Compound	Symmetry	Case	experiment	Theory	Remark	Result
Zr4Ti4ZnAg3	I4mm, No. 107	-	-	r²SCAN+SOC	-	formation energy per atom -0.07 eV atom⁻¹
N-Nb2O5	-	(001)-plane biaxial strain: +2%	unstrained Nb2O5 (phase not stated): band gap = 3.4 eV (approximate)	HISS	-	calculated electronic band gap 3.63 eV
SrGeSe2	Pmc21	-	-	DFT-r2SCAN	-	volume per atom 26.4 Å3/atom
Co2CuAl3	P4/mmm, No. 123	(100)-plane biaxial strain: +0.75%	-	AM05	-	volume per atom 11.9 Å3/atom
Ni3Ga	I4/mmm, No. 139	-1.5% [110] uniaxial strain	-	DFT-r2SCAN	-	volume per atom 11.0 Å3/atom
BiInSe2Te	R-3m	-	-	r²SCAN+D3(BJ)	-	directionally averaged hole effective mass (harmonic mean) 0.779 m0
ZnS2C2Te6F6	R-3, No. 148	-	-	r²SCAN+D3(BJ)	-	formation energy per atom -0.68 eV atom⁻¹
Sc2Te2ClBr	Cm, No. 8	-	-	r²SCAN+D3(BJ)	-	directionally averaged hole effective mass (harmonic mean) 0.721 m0
Zr5In2Sn	I4/mmm, No. 139	-	-	SevenNet-l3i5 (machine-learned potential)	-	volume per atom 22.4 Å3/atom
Cu3O2	R-3m, No. 166	-	-	DFT-r2SCAN	-	elastic stiffness constant C13 35.14 GPa; elastic stiffness constant C33 75.54 GPa; elastic stiffness constant C44 10.11 GPa; highest spin moment of any atom 0.248 μB; Poisson's ratio (Voigt–Reuss–Hill average) 0.401; longitudinal wave velocity of the polycrystalline aggregate 3.507 km s⁻¹
Ni2Cu3Au3	P2/m, No. 10	fixed Pt2Cu3Au3 cell	-	DFT-PBEsol	-	total magnetic moment per atom 0.06 μB/atom
Np2Ni2In	P4/mbm, No. 127	+1.2% [110] uniaxial strain	-	DFT-HSE06	not the ground state	electronic DOS in a window of about ±0.2 eV centered on the Fermi energy 0.585 states/eV per atom; spin polarization near EF 32.70 %; highest spin moment of any atom 3.558 μB
Cu3In2Sb	Amm2, No. 38	-	-	vdW-DF-C09	-	volume per atom 18.3 Å3/atom
BaAu2SnTe3Se	P1, No. 1	-	-	DFT-HSE06	-	calculated electronic band gap 0.39 eV
Au8Ag3	C2/m, No. 12	(001)-plane biaxial strain: -1.5%	-	r²SCAN+SOC	-	electronic DOS in a window of about ±0.4 eV centered on the Fermi energy 0.267 states/eV per atom
Tl2MnF5	P4/mmm, No. 123	-	-	DFT-HSE06	-	total magnetic moment per atom 0.50 μB/atom
Cr3Si-type Nb3Rh	-	-	volume = 16.73 Å³/atom (diffraction)	DFT-r2SCAN	-	volume per atom 17.0 Å3/atom
LiCdBN2	I-4m2, No. 119	-	-	PET-OMAD-S (machine-learned potential)	-	elastic stiffness constant C44 8.34 GPa; Poisson's ratio (Voigt–Reuss–Hill average) 0.399; longitudinal wave velocity of the polycrystalline aggregate 5.318 km s⁻¹; vt (polycrystal) 2.181 km s⁻¹; θD from the mean sound velocity 300.6 K
HfTa6P4	P-6m2	-	-	DFT-r2SCAN	-	electronic DOS in a window of about ±0.4 eV centered on the Fermi energy 0.615 states/eV per atom
CrFCl2	Immm	-1% biaxial strain in the (001) plane	-	rev-vdW-DF2	-	directionally averaged hole effective mass (harmonic mean) 3.289 m0; highest spin moment of any atom 2.815 μB; energy relative to the unstrained structure 2.281 meV per atom; mean biaxial stress (tension positive) -1.759 GPa
In5AlP4As2	P3m1	-	-	DFT (LDA)	doubtful: the gap is so narrow that the bands may be crossed or inverted	calculated electronic band gap 0.14 eV
Cs4MgCdSn2	C2/m, No. 12	-	-	r²SCAN+rVV10	doubtful: it includes the strain energy of another functional's geometry	formation energy per atom -0.28 eV atom⁻¹
Mg2Pt9Au	P4/mmm	-	-	PET-OMat-S (machine-learned potential)	-	volume per atom 15.7 Å3/atom
rock-salt CdTe	Fm-3m, No. 225	(110)-plane biaxial strain: -1.5%	unstrained CdTe (F-43m): volume = 34.01 Å³/atom (diffraction)	DFT-r2SCAN	-	volume per atom 27.7 Å3/atom
RaMoF6	R-3m	-2% biaxial strain in the (11-20) plane	-	mBEEF	-	total magnetic moment per atom 0.25 μB/atom
KTaO3	Pm-3m, No. 221	[110], [001] shear strain component = +1.5%	unstrained KTaO3 (Pm-3m): smallest direct gap = 4.35 eV (single crystal, spectroscopic ellipsometry)	DFT-r2SCAN	-	calculated lowest direct bandgap 3.182 eV
Pt5Sn2	P4/mmm, No. 123	-	-	MACE-MPA-0 (machine-learned potential)	-	volume per atom 18.0 Å3/atom
LuTiZr6	P-6m2, No. 187	-	-	DFT-r2SCAN	-	ρ 6.891 g/cm³; mean nearest-neighbor separation 3.155 Å; unit-cell parameter a 6.482 Å; c lattice constant 5.101 Å; average distance from the Lu site to its 12 nearest neighbors 3.209 Å
Fe2As2TeSe	P-1, No. 2	-	-	DFT-HSE06	-	volume per atom 16.6 Å3/atom
Zn3P2	R-3c, No. 167	-	Zn3P2 (P42/nmc): volume = 18.59 Å³/atom (diffraction)	DFT-r2SCAN	-	volume per atom 17.2 Å3/atom
Ti3Ru2Cu	P-3m1, No. 164	-	-	MACE-MPA-0 (machine-learned potential)	-	elastic stiffness constant C44 50.35 GPa; Poisson's ratio (Voigt–Reuss–Hill average) 0.367; longitudinal wave velocity of the polycrystalline aggregate 5.678 km s⁻¹; vt (polycrystal) 2.602 km s⁻¹; θD from the mean sound velocity 357.6 K
Cu2CdGeTe4	I-4, No. 82	(001)-plane biaxial strain: -4.5%	-	DFT-r2SCAN	-	volume per atom 27.6 Å3/atom